DFT results

HSE06 hybrid DFT gives Mg₇MnO₈ (P4/mmm) (+1% strain along [110], no Poisson relaxation) a largest atomic spin magnetic moment of 4.550 μ_B and an optical transition energy (median) of 14.43 eV.
PET-MAD-S 1.6+D3(BJ) (machine-learned potential) gives SbGaCl6 (C2) an E_form of -1.18 eV per atom.
rev-vdW-DF2 gives Cu2CdSnS4 (C2) an E_form of -0.36 eV per atom.
MN15-L predicts that ordered Hf₀.₂₅Zr₀.₇₅O₂ (I4̄2m) has a calculated VBM–CBM gap of 5.00 eV.
GGA-PBEsol gives CuAl₂O₄ spinel ([111] axis strained uniaxially by -1%) a V/N of 9.4 A^3/atom. As measured, unstrained CuAl2O4 (Fd-3m) has a volume of 9.33 Å³/atom (diffraction).
PET-OMat-S (machine-learned potential) predicts that Ti₂Au₂AlTl (P4̄m2) has a Hill shear modulus of 44.14 GPa, an E_Hill of 115.9 GPa, a C11 of 167.5 GPa, a C12 of 58.71 GPa, a C13 of 81.67 GPa and a C33 of 146.8 GPa.
r2SCAN+rVV10 gives MoSe2 (C2/m) an E_form of -0.64 eV per atom. In the lab, MoSe2 (P63/mmc) shows a formation enthalpy of -234.4 kJ/mol (298 K, fluorine combustion calorimetry).
HISS predicts that FePtNi14 (Amm2) (-2.25% biaxial strain in the (100) plane, other dimensions held) has a total magnetic moment per atom of 0.93 Bohr magnetons per atom.
PET-OMAD-S (machine-learned potential) predicts that La₅Y₃Sb₈ (R3̄m) (+2.25% biaxial strain parallel to (0001)) has a strain energy of 3.032 meV atom⁻¹ and an average in-plane stress (σxx + σyy)/2 (tensile > 0) of 0.587 GPa.
r2SCAN+rVV10 gives PbS3 (P21/m) (at 3 GPa) a longest S bond length in the first coordination shell of 2.899 Å and a change in cell volume of -10.53 %.
DFT-LDA predicts that CrFeIr₂ (P2/m) has a total magnetic moment per atom of 0.00 Bohr magnetons per atom.
rVV10 predicts that C₈Br₈O₂Te₂ (P1̄) has a bulk elastic modulus of 15 GPa.
SevenNet-0 (machine-learned potential) gives Mn₃SnGe₂ (P6/mmm) (remark: without LO-TO splitting) a highest phonon wavenumber at q = 0 (without LO–TO splitting) of 272 cm^-1.
SCAN0 predicts that Ba₂HfOS₃ (Immm) (-1% biaxial strain parallel to (001)) has a calculated VBM–CBM gap of 3.45 eV.
r2SCAN meta-GGA gives LiAu₄Sn (F4̄3m) a V/N of 19.7 A^3/atom.
MACE-MPA-0+D3(BJ) (machine-learned potential) gives CsRbSn₂O₃ (R3̄m) an E_form of -1.61 eV per atom.